DFT results

compound, space group, case, functional, computed min. direct gap [eV], measured
ordered In0.2Al0.8N, R-3m, -1.6% biaxial strain in the (0001) plane, GGA-PBEsol, 3.228, "In0.2Al0.8N (alloy, P63mc): band gap 4.24 eV (film, along c, 300 K, spectroscopic ellipsometry)"
ordered Sn0.5Ge0.25Si0.25O2, Cmmm, -, DD-RSH-CAM+SOC, 5.051, -
AsBiSr2Zn, P2_1/m, on the lattice of Sr2ZnPBi, optB88-vdW, 0.171, -
Cs6OTe2, Fm-3m, -, GW (G0W0 from HSE06), 3.136, -
LiLuSeTe, P3m1, -, HSE, 3.623, -
Ca3N2, P-3m1, +1.2% biaxial strain in the (10-10) plane, SOGGA, 1.969, "unstrained Ca3N2 (α, anti-bixbyite, Ia-3): band gap 1.55 eV"
Au2SSe3SnZn, Cm, -, evGW0@r2SCAN, 0.513, -
Ba2Nb2O7, C2/m, -, HSE, 5.825, -
6H-CSi, -, -, HSE, 4.125, "CSi (cubic, F-43m): smallest direct gap 6.0 eV (300 K)"
ordered Sn0.25Ge0.75Se0.75Te0.25, Pm, "-2.4% biaxial strain in the (001) plane, other dimensions held", rVV10, 0.565, -
In2GaAlAs3P, Cm, -2% biaxial strain in the (001) plane, PBEsol+D3(BJ), 0.550, -
CaH4Mg3P4, P2, -, r2SCANh, 2.523, -
Cd4STe3, Amm2, -, AK13, 1.545, -
H6Mg2Sr, P4/mmm, at 12 GPa, DD-r2SCANH, 4.876, -
KRb2BP2, I4/mmm, -, HSE, 1.836, -
F2OSe, Pca2_1, at 4 GPa, HSE06+D3(BJ), 5.100, -